crystal, space group, observed, theory, result
ScRu2P2, I4/mmm, -, r2SCAN, V/N 14.7 Å3/atom
W₂O₂ClF₅, C2/m, -, r²SCAN+rVV10, D_calc 6.359 g/cm3; mean NN distance 1.934 Å; a 5.796 Å; unit-cell parameter c 5.760 Å; interaxial angle β in the conventional cell 95.73 °; average nearest-neighbor distance for fluorine atoms 1.900 Å
Bi₄O₇, P1̄, "band gap = 1.82 eV (powder, UV-vis diffuse reflectance)", BEEF-vdW, calculated direct band gap 1.412 eV
GaSc₂Au, Fm3̄m, -, HSE06, enthalpy of formation -0.75 eV per atom